Calculated properties

According to r2SCAN, Y2ScIrS6 (space group P21/c, monoclinic) has a volume per atom of 20 Å3/atom.
At the r2SCAN level, LiPd3Ge2O6 (space group C2/m) shows a volume per atom of 11 Å3/atom.
According to r2SCAN, CsTi6Ge4Si2Te6 (space group Fmmm) has a volume per atom of 26 Å3/atom.
According to r2SCAN, Hf3Ta7C6 (space group R-3m) has a volume per atom of 14 Å3/atom.
At the r²SCAN+rVV10 level, CsInSb2As2 (space group C2221, orthorhombic) shows a volume per atom of 36 Å3/atom.
According to r²SCAN+rVV10, NaLi2Ga9Sn3P12 (space group P3m1, trigonal) has a volume per atom of 21 Å3/atom.
At the r2SCAN level, BeAlSiO3N (space group P63/m, hexagonal) shows a volume per atom of 10 Å3/atom.
As measured, ErHg (Pm-3m) has a volume of 24.21 Å³/atom (diffraction). At the r2SCAN level, ErHg (space group Pm-3m, cubic) shows a volume per atom of 24 Å3/atom.
According to r²SCAN+rVV10, Ta2SbAs (space group P-6m2, hexagonal) has a volume per atom of 19 Å3/atom.
According to r2SCAN, MnAlSi (space group P4/nmm, tetragonal) has a volume per atom of 14 Å3/atom.
At the HSE06 level, NaCa2Br5 (space group Cmcm, orthorhombic) shows a volume per atom of 36 Å3/atom.
According to r2SCAN, Pd5AgHg2 (space group I4/mmm) has a volume per atom of 16 Å3/atom.
At the r²SCAN+rVV10 level, Bi8Te (space group Pnma, orthorhombic) (non-spin-polarized) shows a volume per atom of 35 Å3/atom.
According to r2SCAN, Na8Al4Ta3NbO20 (space group P21/m, monoclinic) has a volume per atom of 12 Å3/atom.
In experiments on BaSe2 (C2/c), the volume is 33.10 Å³/atom (diffraction). According to r²SCANh, barium diselenide (space group C2/c, monoclinic) has a volume per atom of 34 Å3/atom.
At the r2SCAN level, Ba3Tm2Lu2O9 (space group R3, rhombohedral) shows a volume per atom of 16 Å3/atom.